| compound | symmetry | system | functional | remark | result | observed |
|---|---|---|---|---|---|---|
| Ti4Co2CuIn4 | P2/m | - | SevenNet-l3i5 (machine-learned potential) | - | ΔEf -0.3 eV/atom | - |
| CoPt2Ni5 | I4/mmm | under uniaxial strain of -1.5% in the [001] direction | OFR2 | - | near-Fermi-level density of states (DOS, window half-width ≈ 0.2 eV) 1.101 states/eV per atom; spin polarisation near the Fermi level -63.63 %; max. atomic spin moment ms 1.955 Bohr magnetons | - |
| Cu3Au-type Ni3Pt | - | - | GGA-PBEsol | - | atomic volume 12 Å³ per atom | - |
| BaNiPb3 | I4mm | - | HSE06 hybrid DFT | - | ΔEf -0.4 eV/atom | - |
| Ca2Ir2Al | Immm | - | SCAN | - | near-Fermi-level density of states (DOS, window half-width ≈ 0.2 eV) 0.443 states/eV per atom | - |
| SiS2 | I-42d | under 6 GPa | DD-RSH-CAM | - | calculated minimum direct energy gap 3.895 eV | - |
| Pd5Cd | C2/m | - | PET-OMat-S (machine-learned potential) | - | atomic volume 16 Å³ per atom | - |
| Ta2Mo4C3 | C2/m | C2/m configuration, 44% heteroatomic pairs | r2SCAN meta-GGA | - | ΔEf -0.3 eV/atom | - |
| Ir2AgZn5 | I4/mmm | under uniaxial strain of +1% in the [100] direction | GGA-PBEsol | - | near-Fermi-level density of states (DOS, window half-width ≈ 0.2 eV) 0.397 states/eV per atom; energy difference ΔE with respect to the unstrained lattice 0.814 meV/atom; uniaxial stress (tension positive) 1.725 GPa | - |
| AlB2-type HfB2 | - | under uniaxial strain of +1% in the [1-100] direction | r2SCAN meta-GGA | - | atomic volume 10 Å³ per atom | unstrained HfB2 (P6/mmm): volume 9.90 Å³/atom (diffraction) |
| scheelite-type GdAsO4 | - | using the GdTaO4 cell parameters | HSE12 | doubtful | hole conductivity effective mass (directional harmonic mean) 1.938 mₑ | - |
| Ca2BiTaO6 | Fm-3m | - | r2SCAN meta-GGA | - | crystallographic density Dx 6.220 g cm⁻³; mean nearest-neighbor separation 2.202 Å; a-axis lattice constant 8.455 Å; shortest Bi–X distance (X any atom) 2.259 Å | - |
| CrB | P63/mmc | - | RPA@PBEsol | doubtful: it includes the strain energy of another functional's geometry | ΔEf 0.1 eV/atom | CrB (Cmcm): formation enthalpy -75.3 kJ/mol, or -0.39 eV/atom (298.15 K) |
| Co2PtAl3 | P4/mmm | - | GGA-PBEsol | - | K0 197 GPa | - |
| UBC | Cmcm | biaxially strained by +0.8% in the (001) plane | PBEsol+SOC | - | atomic volume 12 Å³ per atom | - |
| Ni3Sb2 | Ibam | biaxially strained by +1% in the (001) plane | SevenNet-0 (machine-learned potential) | - | atomic volume 16 Å³ per atom | - |
| MnP-type WP | - | under uniaxial strain of -0.75% in the [010] direction | r2SCAN meta-GGA | - | maximum first-shell W–neighbour separation r_max 2.555 Å; average lateral strain 0.177 % | - |
| Sc6AsP4Bi | C2/m | using the Y6AsP4Bi cell parameters | HSE06 hybrid DFT | - | near-Fermi-level density of states (DOS, window half-width ≈ 0.4 eV) 0.087 states/eV per atom | - |
| ZrMn6GaSi5 | P-6m2 | - | HISS | - | calculated band gap Eg 0.0 eV | - |
| Mg2PbHg4Se7 | R3m | - | PET-OMat-S (machine-learned potential) | without LO-TO splitting | highest-frequency Γ mode without LO–TO splitting 271 cm-1 | - |
| Ba2RuPdZn | Imm2 | - | MACE-MPA-0 (machine-learned potential) | without LO-TO splitting | highest-frequency Γ mode without LO–TO splitting 159 cm-1 | - |
| MgCu2In2S5 | P1 | - | HSEsol | - | calculated minimum direct energy gap 1.060 eV | - |
| TaWMoN3 | R3 | under uniaxial strain of +1.5% in the [0001] direction | r2SCAN meta-GGA | - | average lateral strain -0.380 % | - |
| Rh2NiCuAl4 | Amm2 | - | HSE06 hybrid DFT | - | atomic volume 13 Å³ per atom | - |
| MgScSi6 | P4/mmm | on the lattice of MgScGa6 | SOGGA11 | - | near-Fermi-level density of states (DOS, window half-width ≈ 0.2 eV) 0.377 states/eV per atom | - |
| CrB-type YGe | Cmcm | - | HSE06 hybrid DFT | - | calculated band gap Eg 0.0 eV | band gap 0 eV (metallic, no gap) |
| InGaAl5N7 | R3m | - | GGA-PBEsol | - | hole conductivity effective mass (directional harmonic mean) 0.740 mₑ; GH 99.87 GPa; Hill-averaged Young's modulus 254.1 GPa; elastic modulus C11 349.4 GPa; elastic modulus C12 113.5 GPa | - |
| Sr2IrGa2 | C2/m | - | MACE-MPA-0 (machine-learned potential) | - | ΔEf -0.5 eV/atom | - |
| Ga4SiC4 | P63mc | - | TASK | - | calculated band gap Eg 1.4 eV | - |
| BaSr3La2O6 | C2 | - | GGA-PBEsol | - | atomic volume 17 Å³ per atom | - |
| Ag2CuAsS4 | Fmm2 | - | r2SCAN meta-GGA | - | atomic volume 21 Å³ per atom | - |
| In4SeS | R-3m | under 4 GPa | r2SCAN meta-GGA | - | atomic volume 24 Å³ per atom | - |